Computed values

SCAN predicts that AlSb in F-43m, cubic (remark: without LO-TO splitting) has a highest phonon wavenumber at q = 0 (without LO–TO splitting) of 321 cm-1. Measurements on AlSb (F-43m) find a highest zone-centre phonon of 319 cm⁻¹ (infrared reststrahlen reflectivity).
PET-OMat-S+D3(BJ) (machine-learned potential) predicts that Ruddlesden–Popper Ti3La2Li2O10 (under biaxial strain of +0.75% in the (110) plane) has a strain energy of 0.870 meV/atom and a ⟨σ_∥⟩ (tension positive) of 1.583 GPa.
GGA-PBEsol gives TiFe2PbO6 in R3, rhombohedral (keeping the BaFe2TiO6 lattice) a mean NN distance of 1.993 Å and a ⟨d_NN⟩ (Pb site, 9-fold coordination) of 2.694 Å.
GGA-PBEsol gives Cd2AsCl in P3m1 (at 3 GPa) (remark: without LO-TO splitting) a highest phonon wavenumber at q = 0 (without LO–TO splitting) of 220 cm-1.
MACE-MPA-0 (machine-learned potential) predicts that KLiTa2S6 in R3 has a ΔH_f of -0.93 eV per atom.
LAK predicts that NiCo2Fe in P4/mmm, tetragonal has a total magnetic moment per atom of 1.82 Bohr magnetons per atom.
GGA-PBEsol predicts that R8 Si in R-3, rhombohedral (under biaxial strain of +1% in the (0001) plane) has a (0001) out-of-plane strain of -0.581 %.
GGA-PBE gives Sn3SeTe2 in P-3m1, trigonal a cell volume per atom of 31.1 Å³ per atom.
GGA-PBEsol gives Al2GaAs3 in P3m1, trigonal (under biaxial strain of +1% in the (11-20) plane) a cell volume per atom of 23.3 Å³ per atom.
GW (G0W0 from PBE) predicts that AlB2N2P in Cm, monoclinic (-1.5% uniaxial deformation along [001]) has a calculated min. direct gap of 2.894 eV.
DFT-LDA gives PbSiPAs in R3m a ΔH_f of 0.07 eV per atom.
r²SCAN predicts that a freestanding sheet of SnSe2 has a hole effective mass (harmonic mean over directions) of 0.367 m0.
DFT-LDA predicts that Ge3Si3N8 in R3, rhombohedral has a unit-cell edge length a of 9.341 Å, a lattice parameter c of 5.736 Å, a mass density of 4.761 g/cc, a mean NN distance of 1.759 Å, a smallest first-neighbour distance of silicon of 1.727 Å and a maximum distance from Si to its first-shell neighbors of 1.780 Å.
PET-OMat-S (machine-learned potential) gives SnGe2Te3 in P-3m1, trigonal (under biaxial strain of -1% in the (0001) plane) a strain energy of 1.085 meV/atom and a ⟨σ_∥⟩ (tension positive) of -0.602 GPa.
GGA-PBEsol predicts that Co2LaGeSi in I4mm, tetragonal has a DOS within ~0.2 eV of E_F of 0.835 states/eV per atom.
PET-OMat-S (machine-learned potential) gives CoB in Pnma, orthorhombic (under an applied pressure of 10 GPa) a cell volume per atom of 7.5 Å³ per atom. When CoB (Pnma) at ambient pressure is measured, the volume is 7.86 Å³/atom (diffraction).
MACE-MPA-0 (machine-learned potential) gives NiMnInAl in P4/mmm, tetragonal (under biaxial strain of +2% in the (001) plane) a strain energy of 3.347 meV/atom and a ⟨σ_∥⟩ (tension positive) of 1.829 GPa.
PET-OMat-S (machine-learned potential) predicts that GaInScN3 in Imm2, orthorhombic (under biaxial strain of -2.4% in the (001) plane) has a strain energy of 8.857 meV/atom and a ⟨σ_∥⟩ (tension positive) of -4.386 GPa.
PBE+D3(BJ) gives AuIn in P4/mmm a cell volume per atom of 20.4 Å³ per atom.
GGA-PBE predicts that MoTaC2 in R-3m, rhombohedral (under an applied pressure of 6 GPa) has a volume strain ε_V of -1.755 %.
GGA-PBEsol gives Al2O3 in R-3 a hole effective mass (harmonic mean over directions) of 1.843 m0.
GGA-PBE gives NbWSi4 in Amm2 a cell volume per atom of 14.5 Å³ per atom.
HSE06@PBE predicts that SnSrF4 in P4/nmm, tetragonal has a calculated E_g of 4.39 eV.
CHGNet 0.3.0 (machine-learned potential) predicts that NaSbTe2 in R-3m, rhombohedral has a cell volume per atom of 32.1 Å³ per atom.